Benchmark for Mg3FeAl9Si5 (P-62m)

Lattice constant c. Calculations give 7.863 Å with DFT (PBE) and 7.832 Å with r2SCAN meta-GGA. Measurements give 7.92 Å (diffraction).

Volume. Calculations give 16.37 Å³/atom with r2SCAN meta-GGA and 16.64 Å³/atom with DFT (PBE). Measurements give 16.80 Å³/atom (diffraction).

Lattice constant a. Calculations give 6.632 Å with DFT (PBE) and 6.589 Å with r2SCAN meta-GGA. In the lab it is 6.64 Å (diffraction).